| Crystal | Space group | Case | Theory | Remark | Result | experimental value |
|---|---|---|---|---|---|---|
| Al1 Si2 Th1 | P-3m1 | (0001) surface plane | DFT-r2SCAN | - | specific surface energy 0.82 J m-2 | - |
| Zr5Co4Ni | P4/mmm | (101) surface | DFT-r2SCAN | - | specific surface energy 2.32 J m-2 | - |
| WAl4 | Cm | - | the RPA on the bulk modulus (on r²SCAN's orbitals) | - | bulk modulus in the random-phase approximation 115 GPa | - |
| MnWO4 | P2/c | - | r²SCAN+U | - | compression modulus 139 GPa | bulk modulus = 131 GPa (single crystal, high-pressure single-crystal diffraction of Macavei and Schulz) |
| Na1 S2 Sn1 | R-3m | compare: mixture | BEEF-vdW | - | DFT formation energy E_form (BEEF-vdW) -0.726 eV/atom; Bayesian error estimate for the energy of formation (BEEF-vdW) 0.107 eV/atom; spread in the energy relative to the mixture of competing phases 12 meV atom⁻¹; fraction of the ensemble in which it is lower in energy than the mixture of competing phases 0.00 % | - |
| Pt2 Re1 Rh2 | C2/m | - | DFT-r2SCAN | - | formation energy per atom -0.11 eV/atom | - |
| ReMnIr6 | P4/mmm | - | DFT-r2SCAN | - | compression modulus 328 GPa | - |
| Mn7Fe | Fm-3m | (111) surface | DFT-r2SCAN | - | specific surface energy 1.80 J m-2 | - |
| O9 Sr1 V4 | P4/n | - | DFT-r2SCAN | - | compression modulus 55 GPa | - |
| Ag2 O2 Pd1 | Immm | - | HSEsol | - | net magnetization 0.00 Bohr magnetons per atom | - |
| Ba4Nb4O11 | P4/mmm | - | isotropic Eliashberg theory in r²SCAN | - | superconducting critical temperature Tc (isotropic Migdal–Eliashberg, r2SCAN) 0.0 K | - |
| PaN | Fm-3m | - | DFT-r2SCAN | - | cell volume per atom 15.1 Å³/atom | - |
| Ba1 Mn1 Se3 | C2/c | - | r²SCAN+DMFT at 600 K | - | proportion of states on the magnetic ions at the poorer edge of the DMFT band gap, defined as 0 if the gap is absent or set by a broad band 3 % | - |
| Heusler Co2FeGa | - | compare: elements | DFT (LDA) | - | DFT-LDA bandgap Eg 0.00 eV | band gap = 0 eV (metallic, no gap) |
| pyrochlore Mn2In2O7 | - | - | DFT-r2SCAN | - | formation energy per atom -1.95 eV/atom | - |
| Ca5 Ir3 O12 | P-62m | - | DFT-r2SCAN | the magnetic order is undecided | net magnetization 0.08 Bohr magnetons per atom | - |